DFT results

SnSTe in C2/m, no. 12, +1.6% biaxial strain in the (100) plane, other dimensions held by rev-vdW-DF2 => lowest optical-branch frequency at the BZ center (negative for an imaginary mode) 51.49 cm-1
NbHfLaO6 in P-31c, no. 163 by WC (remark: doubtful: it includes the strain energy of another functional's geometry) => ΔE_f -3.27 eV/atom
NiFeNbSi2 in I-4m2, no. 119, on the lattice of ZrFeNiSi2 by HSE06 => calculated energy gap 0.00 eV
indium niobate (InNbO4) in Pnc2, no. 30, -2.4% biaxial strain in the (001) plane by r2SCAN => calculated direct band gap 4.021 eV
SrAl2P2 in P63/mmc by r2SCAN => bulk modulus B_0 70 GPa
Ba3P2 in P-3m1 by revM06 (remark: doubtful) => calculated direct band gap 1.966 eV
ilmenite lithium niobate, +2% biaxial strain in the (11-20) plane, other dimensions held by HSE06 (remark: without LO-TO splitting) => highest Γ-point phonon frequency 802 cm-1 [measured: unstrained LiNbO3 (R-3): highest zone-centre phonon 738 cm⁻¹ (powder, Raman scattering)]
Pb2MgS2Se in Immm, no. 71 by r2SCAN => hole eff. mass (directional harmonic avg.) 0.255 m₀
MgPd5As in P4/mmm by MACE-MPA-0 (machine-learned potential) => single-crystal elastic constant C44 57.72 GPa, Hill-averaged Poisson ratio 0.317, isotropic aggregate V_P 4.562 km s⁻¹, speed of sound (shear waves, polycrystal) 2.359 km s⁻¹, Debye temperature derived from elastic moduli 311.1 K
VZrBr6 in P-31m, no. 162 by PBEsol+DMFT => max. long-lived d moment (PM state) 2.928 Bohr magnetons, largest instantaneous d-shell moment m_inst 3.062 Bohr magnetons
Cu3Pd2Hg in P-3m1, no. 164 by r2SCAN (remark: doubtful: the cell and its end members may not have kept one structure) => ΔE_mix vs. Pm-3m PdCu and Pm-3m HgCu -46.14 meV atom⁻¹
ordered Ti2Si0.5Sn0.5 in C2/m, no. 12 by r2SCAN => theoretical density 5.576 g/cm3, mean nearest-neighbour (NN) spacing 2.752 Å, lattice parameter a 9.453 Å, cell length b 3.232 Å, c 7.106 Å, angle β between the conventional lattice vectors a and c 111.9 degrees
Zr2N in P-3m1, no. 164 by PBEsol => lowest optical-branch frequency at the BZ center (negative for an imaginary mode) 145.9 cm-1
NiPtCo2 in I4/mmm, no. 139, -1% biaxial strain in the (100) plane by HISS => average volume per atom 13.4 Å^3/atom
LaSrPSe in R3m, no. 160, +1.6% biaxial strain in the (0001) plane, other dimensions held by HSE06 => calculated direct band gap 1.998 eV
CsCaSCl in R3m, no. 160 by optPBE-vdW (remark: without LO-TO splitting) => highest Γ-point phonon frequency 252 cm-1
PtIrMoTa in Pmmm, no. 47 by r2SCAN => lattice parameter a 3.922 Å, cell length b 3.930 Å, c 3.997 Å, theoretical density 17.90 g/cm3, mean nearest-neighbour (NN) spacing 2.776 Å
ordered Sr0.5Ca0.5MoO4 in I-4, no. 82 by PBEsol => modulus of rigidity (Hill average) 34.50 GPa, Young's modulus (Voigt–Reuss–Hill average) 89.88 GPa, highest Γ-point phonon frequency of the simulation cell 886.4 cm-1, ΔE_mix vs. I41/a CaMoO4 and I41/a SrMoO4 7.241 meV atom⁻¹, Hill-averaged Poisson ratio 0.302, isotropic aggregate V_P 5.167 km s⁻¹
L12 NiPt3 in Pm-3m, no. 221, +6.75% shear strain between [110] and [001] by r2SCAN (remark: doubtful: the cells may be in different spin or electronic states, so their differences needn't come from the stated change) => strain-induced change in total energy 12.11 meV atom⁻¹
SnB in R3m, no. 160 by HSE06 => calculated energy gap 0.00 eV
BaSiF in R-3m, no. 166 by r²SCAN+rVV10 (remark: doubtful: it includes the strain energy of another functional's geometry) => ΔE_f -2.29 eV/atom
Mg2CaS3 in Immm, no. 71 by PET-OMAD-S (machine-learned potential) => ΔE_f -1.71 eV/atom
InCsS2 in C2/c, no. 15 by r²SCAN+SOC => ΔE_f -1.16 eV/atom
FeCsF6 in R-3m, no. 166, on the lattice of FrFeF6 by r2SCAN => maximum site-projected spin moment 2.414 Bohr magnetons
TaB in Cmcm, -0.75% uniaxial strain along [001] by HSE06 => lowest optical-branch frequency at the BZ center (negative for an imaginary mode) 166.6 cm-1
Ge2C in I-4m2, no. 119 by MACE-MPA-0 (machine-learned potential) (remark: without LO-TO splitting) => highest Γ-point phonon frequency 539 cm-1
ordered AlP0.6As0.4 in R3m, no. 160, +2.4% biaxial strain in the (0001) plane by PBEsol => calculated energy gap 1.25 eV
gallium nitride (GaN) in P42/mnm, no. 136 by PET-OMAD-S (machine-learned potential) => single-crystal elastic constant C44 81.99 GPa, Hill-averaged Poisson ratio 0.288, Vickers hardness (empirical model) 12.58 GPa, isotropic aggregate V_P 6.931 km s⁻¹, speed of sound (shear waves, polycrystal) 3.779 km s⁻¹, Debye temperature derived from elastic moduli 549.4 K [measured: GaN (P63mc): Poisson's ratio 0.23 (biaxial strain, survey of literature data, x-ray lattice strain), transverse speed of sound 4.44 km/s (from the single-crystal elastic constants); GaN (phase not stated): Vickers hardness 12 GPa (298 K, load 2 N); GaN (wurtzite, P63mc): longitudinal speed of sound 8 km/s, Debye temperature 600 K]
molybdenum dinitride (MoN2) in P-6m2, no. 187, -1% biaxial strain in the (0001) plane by PBEsol => calculated energy gap 0.95 eV
CuAuLaCa in P3m1, no. 156 by HSE03+SOC => calculated energy gap 0.00 eV
ordered Ga0.125Al0.875P in P3m1, no. 156 by r2SCAN => average volume per atom 20.5 Å^3/atom
ordered Cd0.25Zn0.75S0.75Te0.25 in P3m1, no. 156 by HSE06 => m_e* 0.17 m₀